crystal & space group & method & volume [Å³/atom] & experiment \\
\hline
Ti6Co7Al17 & Fm-3m & r2SCAN meta-GGA & 14 & - \\
potassium zinc telluride (K2ZnTe2) & Ibam & r2SCAN+rVV10 & 35 & - \\
tin selenide (Sn5Se6) & C2/m & r2SCAN+rVV10 & 27 & - \\
C5H10N2F2 & C2/c & r2SCAN+rVV10 & 8 & volume = 8.59 Å³/atom (100 K, diffraction) \\
calcium tungsten oxide (CaW2O7) & Cmc21 & r2SCAN meta-GGA & 13 & - \\
iron oxide (Fe9O10) & P-1 & r2SCAN+U & 10 & - \\
Sb6O13 & Cm & r2SCAN+rVV10 & 15 & - \\
tristrontium aluminate & C2/m & r2SCAN meta-GGA & 18 & - \\
barium gadolinium zinc germanide (BaGdZn2Ge2) & P63/mmc & r2SCAN meta-GGA & 24 & - \\
Bi14O20(SO4) & Cm & r2SCAN+rVV10 & 16 & - \\
tantalum vanadium phosphide (TaVP) & Pnma & r2SCAN meta-GGA & 14 & - \\
lanthanum gallium telluride (LaGaTe2) & R-3m & r2SCAN+rVV10 & 34 & - \\